Simulation summary

Task: estimate the MACE-MPA-0 (machine-learned potential) result for Ag2Cu2SO [Cmm2].
Answer: bulk elastic modulus 60 GPa

Task: estimate the PET-OMAD-S (machine-learned potential) result for MgCaC2N4 [C2/m].
Answer: bulk elastic modulus 85 GPa

Q: What does DFT (PBE) give for NiVF [R3m]?
A: The bulk elastic modulus is 82 GPa.

Task: estimate the DFT (PBE) result for AlSc5N6 [C2/m].
Answer: bulk elastic modulus 203 GPa

Task: estimate the EAM (force field) result for AlAg3 [Pm-3m].
Answer: bulk elastic modulus 96 GPa

Q: What does DFT-LDA give for gamma′-Co3Al?
A: The bulk elastic modulus is 239 GPa.

Task: estimate the PET-OMAD-S+D3(BJ) (machine-learned potential) result for Bi2Sb2S3Te3 [Cm].
Answer: bulk elastic modulus 40 GPa

Q: What does SevenNet-l3i5 (machine-learned potential) give for Ni2Co2V4Si3Ge [Fmm2]?
A: The bulk elastic modulus is 224 GPa.

Task: estimate the PET-MAD-S 1.6 (machine-learned potential) result for CdZn4STe4 [Imm2].
Answer: bulk elastic modulus 48 GPa

Q: What does MACE-MPA-0 (machine-learned potential) give for WC-type NbN [P-6m2]?
A: The bulk elastic modulus is 408 GPa.
In the lab, NbN (hexagonal epsilon-NbN, P63/mmc) shows a bulk modulus of 360 GPa (powder, synchrotron XRD in diamond-anvil cell).

Task: estimate the PET-MAD-S 1.6 (machine-learned potential) result for ZrRbCsF6 [P3m1].
Answer: bulk elastic modulus 28 GPa

Q: What does MACE-MPA-0 (machine-learned potential) give for NbTa2Ge6 [C222]?
A: The bulk elastic modulus is 185 GPa.

Q: What does PET-OMat-S (machine-learned potential) give for InCuSe2 [R3m]?
A: The bulk elastic modulus is 50 GPa.
Measurements on InCuSe2 (I-42d) find a bulk modulus of 72 GPa (X-ray diffraction in a diamond anvil cell).

Task: estimate the PET-OMat-S+D3(BJ) (machine-learned potential) result for InSc2GaAl2N6 [Cm].
Answer: bulk elastic modulus 158 GPa

Task: estimate the GFN1-xTB (tight binding) result for In2Ga2AlAs4P [Cm].
Answer: bulk elastic modulus 65 GPa

Q: What does PET-MAD-S 1.6+D3(BJ) (machine-learned potential) give for BiSbTe3 [P2/m]?
A: The bulk elastic modulus is 28 GPa.

Q: What does r2SCAN meta-GGA give for In6P4SbAs [C222]?
A: The bulk elastic modulus is 61 GPa.

Task: estimate the MACE-MPA-0 (machine-learned potential) result for GaLuO3 [R3c].
Answer: bulk elastic modulus 151 GPa

Q: What does r2SCAN meta-GGA give for Hf3As2S3 [P-62m] (remark: doubtful: the cell is unstable against strain in DFT)?
A: The bulk elastic modulus is 103 GPa.

Task: estimate the PET-OMat-S (machine-learned potential) result for KYAl8 [C2/m].
Answer: bulk elastic modulus 56 GPa

Q: What does SevenNet-0 (machine-learned potential) give for Zr2HfN3 [P-3m1]?
A: The bulk elastic modulus is 268 GPa.

Q: What does DFT (PBE) give for Si4Ge3C [P-43m]?
A: The bulk elastic modulus is 92 GPa.

Q: What does SevenNet-0 (machine-learned potential) give for Te4TiGeO12 [P-1]?
A: The bulk elastic modulus is 22 GPa.

Q: What does MACE-MPA-0 (machine-learned potential) give for Al2LuYO6 [R3]?
A: The bulk elastic modulus is 179 GPa.